DFT results

Within DFT-PBE, Ga1 In1 S3 (C2/m, monoclinic) (-1% (100) biaxial strain) is found to have a lattice parameter a of 17.17 Å, a b-axis length of 3.760 Å, a c of 7.149 Å, a volumetric mass density of 4.122 g/cm3, a mean NN distance of 2.358 Å and a d_min(Ga–first shell) of 2.293 Å. Ni1 O4 Sb1 Tl1 (R-3, rhombohedral) was studied in PBE+U, where its lattice parameter a equals 5.249 Å and its c equals 30.64 Å. When Ni3 Sb4 Zr3 (I-43d) is measured, a = 9.062 Å (295 K, diffraction). Ni3 Sb4 Zr3 (I-43d, cubic) was studied in DFT-PBE, where its lattice parameter a equals 9.124 Å. Within DFT (r2SCAN), Ba1 O3 Ta1 (Pm-3m, cubic) (+2% (111) biaxial strain) is found to have a lattice parameter a of 4.127 Å, a volumetric mass density of 8.662 g/cm3, a mean NN distance of 2.227 Å, a d_min(Ta–first shell) of 2.063 Å, a distance from Ta to its farthest first-shell neighbor of 2.063 Å and an εzz (z normal to the (111) plane) of -1.768 %.